Simulation summary

Bi$_{12}$SnO$_{20}$ (space group I23), -3.6% axial strain along [111] at fixed cross-section by hybrid DFT (HSE06) => calculated smallest direct gap 3.996 eV, energy relative to the unstrained cell 6.548 meV/atom, uniaxial stress, positive in tension -3.684 GPa
ZrO2 (space group Pca21) by GLLB-SC => calculated smallest direct gap 7.176 eV [measured: ZrO2 (monoclinic, P21/c): smallest direct gap = 5.3 eV (electron energy loss spectroscopy)]
Ba$_{4}$CaSe$_{5}$ (space group R-3m) by hybrid DFT (HSE06) => calculated smallest direct gap 3.133 eV
Al$_{2}$ZrO$_{5}$ (space group Cmcm), (001) biaxial strain, ε$_{∥}$ = +1%, ε$_{⊥}$ = 0 by sX-LDA => calculated smallest direct gap 6.422 eV
CdZn$_{3}$Se$_{2}$Te$_{2}$ (space group Pm), -1.2% biaxial strain parallel to (010) by DFT-LDA (remark: doubtful: the result may owe much to the strain of another method's geometry) => calculated smallest direct gap 0.380 eV
Cu$_{2}$CrS$_{4}$ (space group P-42m) by DFT-LDA => calculated smallest direct gap 0.389 eV
ZrMo$_{2}$O$_{8}$ (space group Pmn2$_{1}$) by hybrid DFT (HSE06) => calculated smallest direct gap 4.787 eV
BaCa$_{8}$As$_{6}$ (space group R-3), constrained to the BaSr$_{8}$As$_{6}$ lattice by DFT-LDA => calculated smallest direct gap 0.547 eV
BiSI (space group C2/m) by RS-DDH => calculated smallest direct gap 2.284 eV [measured: BiSI (Pnma): smallest direct gap = 1.63 eV (room-temperature photoluminescence peak)]
SrAs (space group Immm) by hybrid DFT (HSE06) => calculated smallest direct gap 1.206 eV
Mg$_{2}$CdZnO$_{4}$ (space group P-4m2) by SCAN0 => calculated smallest direct gap 3.861 eV
In$_{2}$AlP$_{3}$ (space group C222$_{1}$) by HSE12 => calculated smallest direct gap 2.467 eV